Simulation summary

We ran a calculation of effective masses (r2SCAN on HSE06+D3's structure, without spin-orbit coupling) on AlSiS in R-3m (remark: or more) and found that its hole mass in the heaviest direction is 50 mₑ.
When La6YTh in P4/mmm is calculated with linear response in PBEsol, the electron-phonon coupling λ is 1.52.
We ran DFT-r2SCAN on ThIn3 in Pm-3m and found that its formation energy is -0.46 eV per atom.
We ran r2SCAN+rVV10 on CsPdBr3 in C2/m and found that its theoretical band gap is 1.30 eV.
When RbAg2PO4 in I-42m is calculated with DFT-r2SCAN, the net magnetic moment is 0.00 μB per atom.
When AgZnVO4 in I-4 is calculated with DFT-r2SCAN, the density is 4.49 g/cm³, the energy above competing phases is 19 meV/atom and the cohesive energy is 4.70 eV/atom.
We ran DFT-HSE06 on TlMg2SbTe4 in R-3m and found that its theoretical band gap is 0.34 eV.
We ran DFT-HSE06 on Mn2O3 in R-3 and found that its volume is 10.2 Å³ per atom. As measured, Mn2O3 (Ia-3) has a volume of 10.43 Å³/atom (diffraction).
We ran r2SCAN+rVV10 on Ba2ZrTiS6 in I4 and found that its density is 4.28 g/cm³ and its cohesive energy is 5.43 eV/atom.
When Zr2TiSb in I-4 is calculated with DFT-r2SCAN, the net magnetic moment is 0.00 μB per atom.
We ran HSE06 with spin-orbit coupling on HgNiS2 in P2_1/c and found that its theoretical band gap is 1.41 eV.
When BaGaSi in P63/mmc is calculated with PBEsol with the coupling to phonons, the Sommerfeld coefficient γ is 7.05 mJ/(mol K²).
When YNiSb2 in P4/nmm is calculated with r2SCAN+rVV10, the width of the hyperbolic range of photon energy is 0.00 eV, the chroma C* is 9, the lightness L* is 73, the redness a* is 3, the yellowness b* is -9 and the least plasma energy over polarisations is 2.56 eV.
When LaY4Pd3 in P4/mmm is calculated with DFT-r2SCAN, the volume is 25.0 Å³ per atom.
When Ga3SbSe2Br2 in Imm2 is calculated with DFT-HSE06, the volume is 33.2 Å³ per atom.
When Zr5Rh3 in P63/mcm is calculated with DFT-r2SCAN, the volume is 19.2 Å³ per atom.